Calculated properties

In4Se5S in Imm2 / DFT-r2SCAN / theoretical density 5.54 g/cc / ΔE vs. competing phases 19 meV atom⁻¹ / energy of cohesion 3.20 eV atom⁻¹
monoclinic VW₃C₂ in Pc / DFT-r2SCAN / E_form -0.19 eV atom⁻¹
hexagonal LiBaP in P6̄m2 / DFT-HSE06 / calculated electronic band gap 1.36 eV
monoclinic BaSrAsF in P2₁/c / HSE06+D3 / calculated direct gap Eg^dir 2.43 eV / calculated Eg^SOC 2.37 eV / theoretical density 4.98 g/cc / ΔE vs. competing phases 16 meV atom⁻¹
rhombohedral Sc₂GaAlO₆ in R3m / HSE06+D3 / E_form -3.18 eV atom⁻¹
orthorhombic Ge₂SiS₆ in Ibam / DFT-HSE06 / cell volume per atom 24.4 Å^3/atom
monoclinic HfNb₄C₃NH in Cm / DFT-PBEsol / E_form -0.85 eV atom⁻¹
orthorhombic LaWN₃ in Pca2₁ / DFT-HSE06 / E_form -1.03 eV atom⁻¹
(112)-oriented tetragonal ZnSiAs₂ surface in P4̄m2 / DFT-r2SCAN / surface energy 0.70 J/m^2
Ni2RuRe3O11F in P-1 / DFT-r2SCAN / magnetic moment 0.00 μ_B/atom
Rh15B16IO48 in P-1 / B3LYP / cell volume per atom 9.4 Å^3/atom
tetragonal BeMoO₄ in I4̄ / DFT-r2SCAN / E_form -2.36 eV atom⁻¹
triclinic TlBi₄V₅W₄O₃₂ in P1 / r²SCAN+rVV10 / E_form -2.15 eV atom⁻¹
(001)-oriented monoclinic Na₈Th₃ZrTe₁₂ surface in C2 / DFT-r2SCAN (remark: may be polar) / surface energy 0.44 J/m^2
orthorhombic Al₇Ta₁₆NbO₄₈ in Cmmm / DFT-HSE06 / calculated electronic band gap 1.13 eV
orthorhombic GeV₂O₄(OH)₂ in Pnma / r²SCAN+U / theoretical density 4.28 g/cc / ΔE vs. competing phases 4 meV atom⁻¹
hexagonal LaRh in P6₃/mmc / DFT-r2SCAN / magnetic moment 0.00 μ_B/atom
Li10BaLa4Al4SiO20 in I-42m / an estimate of Ce³⁺'s light (PBEsol ΔSCF and a learned potential's force constants, scaled to measurement) / estimated Ce³⁺ 5d→4f emission energy 3.13 eV
monoclinic GaAlTe₂ in Cm, spin polarization neglected / r²SCAN+rVV10 / cell volume per atom 31.4 Å^3/atom
tetragonal Ba₃SnS₅ in I4/mcm / DFT-r2SCAN / bulk elastic modulus 39 GPa
orthorhombic KBaHfWO₅N in Imm2 / TASK / calculated energy difference ΔEg between the smallest direct and fundamental band gaps in TASK 0.00 eV
orthorhombic Ba₃ZnO₄ in Cmm2 / DFT-HSE06 / calculated direct gap Eg^dir 2.40 eV
(120)-oriented monoclinic Mg₃(PO₄)₂ surface in P2₁/c / DFT-r2SCAN / E_vac − E_VBM 6.76 eV
monoclinic Ag₁₆In₁₆TeSe₁₆S₁₅ in P2 / HSEsol / calculated electronic band gap 1.10 eV
cubic Sr₃Mg₃Te₂O₁₂ in Ia3̄d / r²SCAN+rVV10 / theoretical density 4.89 g/cc / ΔE vs. competing phases 48 meV atom⁻¹ / energy of cohesion 5.04 eV atom⁻¹
triclinic MgFe₂O₃ in P1̄ / r²SCAN+U / magnetic moment 0.00 μ_B/atom
(0001)-oriented trigonal Pb₂ScHf₆N₆ surface in P3̄m1 / DFT-r2SCAN / work function 4.41 eV
ZrMo2O8 in C2/c / DFT-r2SCAN / calculated electronic band gap 3.01 eV
double perovskite Ca₃WO₆ / DFT-HSE06 / calculated direct gap Eg^dir 4.98 eV / calculated Eg^SOC 4.70 eV / theoretical density 5.17 g/cc / ΔE vs. competing phases 21 meV atom⁻¹ [measured: band gap 3.6 eV (powder, diffuse reflectance)]
(102)-oriented monoclinic Al₅Si₁₈C₂₀PN₄ surface in Pm / DFT-r2SCAN (remark: may be polar) / surface energy 3.30 J/m^2
tetragonal AgCuZnGeO₄ in I4̄ / r²SCAN+rVV10 / cell volume per atom 12.5 Å^3/atom
monoclinic Co₇Ge₂ in P2₁/m / DFT-r2SCAN / E_form 0.04 eV atom⁻¹